Calculated properties

C3H6N10O3 (P1), at 4 GPa by r²SCAN+D3(BJ) (remark: doubtful) → lattice constant a 3.810 Å, longest distance from O to its first shell of neighbours 1.266 Å [measured: C3H6N10O3 (P1): a = 3.994, b = 6.999, c = 7.979 Å (single crystal, 296 K, single-crystal XRD, on the paper's own axes)]
CrOF2 (P4/mmm) by MACE-MPA-0 (machine-learned potential) (remark: not the ground state) → volume 14 Å³ per atom